Computed values

When GeBiSbSe<sub>4</sub> (I-4m2, tetragonal) (at 1.5 GPa) is calculated with PET-OMat-S (machine-learned potential), the volume is 27 Å3/atom. We ran r2SCAN+D3(BJ)-ATM on Si<sub>2</sub>CO<sub>6</sub> (C222, orthorhombic) and found that its volume is 11 Å3/atom. When Cr<sub>2</sub>SeTe (Pmn2<sub>1</sub>, orthorhombic) is calculated with MACE-MPA-0 (machine-learned potential), the volume is 21 Å3/atom. When Ti<sub>3</sub>AlC (Pm-3m, cubic) is calculated with SevenNet-0 (machine-learned potential), the formation energy per atom is -0.6 eV atom⁻¹. When SrTiO<sub>3</sub> (R3m, rhombohedral) is calculated with rigid-ion Morse (force field) (remark: doubtful), the volume is 12 Å3/atom. When SrTiO3 (Pm-3m) is measured, the volume is 11.91 Å³/atom (diffraction). We ran DFT (PBEsol) on ScBa<sub>2</sub>BiO<sub>6</sub> (P4/mmm, tetragonal) and found that its ρ is 7.014 g/cm^3, its mean nearest-neighbor separation is 2.239 Å, its unit-cell edge length a is 4.204 Å, its unit cell dimension c is 8.367 Å and its mean distance d<sub>avg</sub> of the 12 nearest atoms from the Ba site is 2.973 Å. We ran rev-vdW-DF2 on Mg<sub>4</sub>GeSiO<sub>8</sub> (P3m1, trigonal) (+1.6% uniaxial strain along [0001], other dimensions held) and found that its electron band mass is 0.40 mₑ. We ran SevenNet-0 (machine-learned potential) on Ga6AsN5 (P31m) (+0.8% biaxial strain in the (0001) plane) and found that its volume is 14 Å3/atom. We ran HSE06@PBE on SnGe<sub>2</sub>O<sub>6</sub> (C2/c, monoclinic) (+0.5% biaxial strain in the (001) plane) and found that its theoretical min. direct gap is 4.122 eV. When LaPdIn (P-62m, hexagonal) is calculated with MACE-MPA-0 (machine-learned potential), the B<sub>0</sub> is 65 GPa. When K<sub>2</sub>SeOF<sub>4</sub> (Cmcm, orthorhombic) is calculated with PBE0@PBE, the theoretical band gap E<sub>g</sub> is 7.6 eV. We ran PET-OMat-S (machine-learned potential) on Mn<sub>2</sub>Se<sub>3</sub> (R-3, rhombohedral) and found that its Voigt–Reuss–Hill shear modulus is 18.47 GPa, its Young's modulus (Voigt–Reuss–Hill average) is 50.43 GPa, its Voigt-Reuss-Hill Poisson ratio ν<sub>VRH</sub> is 0.365, its polycrystalline longitudinal elastic wave velocity v<sub>l</sub> is 3.967 km s⁻¹, its aggregate shear-wave velocity V<sub>S</sub> is 1.827 km s⁻¹ and its Debye temperature from elastic constants is 222.8 K. We ran DFT (PBE) on SiO<sub>2</sub> (P2<sub>1</sub>2<sub>1</sub>2<sub>1</sub>, orthorhombic) (+1.5% biaxial strain in the (100) plane) and found that its distance from oxygen to the furthest atom in its first coordination sphere is 1.626 Å and its out-of-plane strain normal to (100) is 0.369 %. When Co<sub>3</sub>NiSi<sub>8</sub> (Pm-3m, cubic) (+1% uniaxial strain along [110]) is calculated with DFT (PBEsol), the volume is 13 Å3/atom. When Ce<sub>4</sub>AuPdCu<sub>2</sub> (Pmmm, orthorhombic) is calculated with DFT (PBE), the ρ is 9.538 g/cm^3, the mean nearest-neighbor separation is 2.981 Å, the unit-cell edge length a is 4.124 Å, the length of lattice vector b is 6.450 Å, the unit cell dimension c is 6.486 Å and the mean distance d<sub>avg</sub> of the 12 nearest atoms from the Pd site is 3.160 Å. When Al2GeSiO7 (Cm) is calculated with SevenNet-l3i5 (machine-learned potential), the formation energy per atom is -2.5 eV atom⁻¹. We ran DFT-LDA on HfSiC<sub>2</sub> (P3m1, trigonal) and found that its electron band mass is 0.60 mₑ. We ran DFT-LDA on PdCoGe<sub>2</sub> (Pmn2<sub>1</sub>, orthorhombic) and found that its theoretical band gap E<sub>g</sub> is 0.0 eV. We ran HSE06 hybrid DFT on ScGaAl2N4 (Pm) and found that its theoretical band gap E<sub>g</sub> is 4.4 eV. When AlAg (C2/m, monoclinic) is calculated with r2SCAN meta-GGA, the D(E) averaged from about 0.2 eV below to about 0.2 eV above E<sub>F</sub> is 0.351 states/eV per atom and the mean Fermi velocity ⟨v<sub>F</sub>⟩ is 9.613 10⁵ m/s. We ran rev-vdW-DF2 on AlB<sub>2</sub>As<sub>3</sub> (Fmm2, orthorhombic) and found that its volume is 22 Å3/atom. When GeSiCSn (R3m, rhombohedral) (+2.4% biaxial strain in the (10-10) plane, other dimensions held) is calculated with DFT (PBE), the mean nearest-neighbor separation is 2.204 Å, the shortest center-to-vertex distance in the Si coordination polyhedron is 1.938 Å and the distance from silicon to the furthest atom in its first coordination sphere is 2.478 Å. When Cs<sub>2</sub>CdSnBr<sub>2</sub>Cl<sub>4</sub> (I4/mmm, tetragonal) is calculated with PET-MAD-S 1.6 (machine-learned potential), the formation energy per atom is -1.7 eV atom⁻¹. When InAlN2 (P3m1) (+1% biaxial strain in the (0001) plane) is calculated with revPBE, the theoretical min. direct gap is 0.908 eV. As measured, Al0.5In0.5N (alloy, wurtzite, P63mc) has an optical gap of 2.56 eV (film, sputtered on sapphire, degenerate n-type 10^20-10^21 cm-3, Burstein-Moss shifted). When SnSi<sub>3</sub> (R3m, rhombohedral) is calculated with PET-MAD-S 1.6 (machine-learned potential), the formation energy per atom is 0.1 eV atom⁻¹. When Li3N (P6/mmm) (-3% biaxial strain in the (10-10) plane) is calculated with DFT (PBEsol) (remark: without LO-TO splitting), the ω<sub>max</sub>(Γ) is 795 cm^-1. When Ni<sub>3</sub>Fe (R-3m, rhombohedral) is calculated with DFT (PBE), the total magnetic moment per atom is 1.1 μB/atom. Measurements on Fe0.25Ni0.75 (Pm-3m) find a saturation moment per atom of 1.22 μB (single crystal, 300 K, atomically ordered, volume magnetization). When HfTaN<sub>2</sub> (Amm2, orthorhombic) (+3% uniaxial strain along [001]) is calculated with rev-vdW-DF2, the D(E) averaged from about 0.4 eV below to about 0.4 eV above E<sub>F</sub> is 0.319 states/eV per atom. We ran DFT (PBE) on AlBN<sub>2</sub> (P3m1, trigonal) (+1.5% shear strain between [1-100] and [11-20]) and found that its mean nearest-neighbor separation is 1.643 Å, its shortest center-to-vertex distance in the B coordination polyhedron is 1.523 Å and its distance from boron to the furthest atom in its first coordination sphere is 1.523 Å. We ran PBE+U on CaMn<sub>2</sub>PbO<sub>6</sub> (Amm2, orthorhombic) and found that its formation energy per atom is -2.0 eV atom⁻¹. We ran MACE-MPA-0 (machine-learned potential) on CuFeTa2O7 (C2) and found that its lowest Γ-point phonon frequency excluding acoustic modes (imaginary reported as negative) is -43.93 cm^-1. When TaNb (Cmmm, orthorhombic) (on the lattice of TaW) is calculated with DFT-LDA, the D(E) averaged from about 0.2 eV below to about 0.2 eV above E<sub>F</sub> is 1.262 states/eV per atom and the mean Fermi velocity ⟨v<sub>F</sub>⟩ is 5.892 10⁵ m/s.